Calculated properties

| Crystal | Symmetry | experimental value | Method | Remark | Calculated band gap [eV] |
|---|---|---|---|---|---|
| LiBa$_3$Zn$_4$ScSi$_4$TeO$_{20}$ | C2 | - | HSE06 | - | 5.23 |
| Nb$_3$P | P4$_2$/n | band gap 0 eV (Ti3P type (tP32), a metal, no gap) | r2SCAN | - | 0.00 |
| K$_7$Ca$_8$Bi$_8$ZnCl$_{48}$ | P1 | - | HSEsol | - | 1.52 |
| Pb$_8$Sn$_7$RuTe$_{16}$ | Cm | - | r2SCAN+rVV10 | - | 0.10 |
| Sc$_3$Te$_2$Se | C2/m | - | HSE06 | - | 0.00 |
| GaHf$_6$N$_3$ | P2$_1$/m | - | HSE06 | - | 0.00 |
| Bi3O3S | R-3 | - | r2SCAN+rVV10 | - | 0.00 |
| cubic SrTiO$_3$ | Pm$\bar{3}$m | band gap 3.3 eV (cubic perovskite, indirect, approximate) | DD-r2SCANH with spin-orbit coupling | - | 3.73 |
| CaGaGeH | P3m1 | - | r2SCAN | - | 0.72 |
| AgCd$_2$AlTe$_4$ | I$\bar{4}$2m | - | evGW0 | - | 2.12 |
| La2InBi4 | P-4m2 | - | r2SCAN+rVV10 | - | 0.00 |
| cubic HfO$_2$ | - | HfO2 (phase not stated): band gap 5.8 eV | r2SCAN0 | - | 6.54 |
| calcite LuBO3 | R-3c | - | HSE06 | - | 7.00 |
| InAsSe$_3$ | R3m | - | HSE06 | - | 1.02 |
| Ca$_8$HfTi$_7$Te$_8$O$_{48}$ | P312 | - | HSEsol | - | 4.41 |
| Fe$_6$AlSn | P4/mmm | - | r2SCAN | - | 0.00 |
| In$_{17}$Al$_6$SbO$_{36}$ | P1 | - | HSE06 | - | 1.61 |
| PbTi(BO3)2 | R-3 | - | an optimally tuned hybrid with spin-orbit coupling | - | 4.67 |
| ZnGeO$_3$ ilmenite | - | - | HSE06 | - | 4.49 |
| MgInBr$_3$ | Pnma | - | HSE06 | - | 2.45 |
| GaGeO$_3$ | P$\bar{3}$1m | - | G0W0 with spin-orbit coupling | - | 4.76 |
| Ca2MgSi2O7 | P-421m | optical gap 7.0 eV (roughly, between 10 K and room temperature, from the excitation spectra of Eu²⁺) | HSE06 | - | 6.26 |
| SrNdCuS$_3$ | Pnma | band gap 1.94 eV (powder, diffuse reflectance) | HSE06 | 4f levels left out | 1.91 |
| hexagonal GeSb$_2$Te$_4$ | - | - | r2SCAN+rVV10 | - | 0.33 |
| Sc$_7$CrW$_{12}$O$_{48}$ | P1 | - | r2SCAN | - | 3.16 |
| BaSb$_2$ | P2$_1$/m | - | HSE06 | - | 0.00 |
| LiTi$_4$N$_5$ | C2/m | - | r2SCAN | - | 0.00 |
| Rb3Br2Cl | P-3m1 | - | r2SCAN+rVV10 | - | 5.17 |
| Sn3S4 | P21/c | - | G0W0 with spin-orbit coupling | - | 1.46 |
| Ca3GeN | Pm-3m | - | HSE06 | - | 0.00 |
| CaZn$_2$As$_2$ | P$\bar{3}$m1 | - | HSE06 | - | 1.29 |
| Y$_2$Mo$_4$O$_{15}$ | P2$_1$/c | optical gap 3.5 eV (roughly, from a Tauc plot for an indirect gap, at an unstated temperature, by diffuse reflectance, on a powder) | HSE06 | - | 4.95 |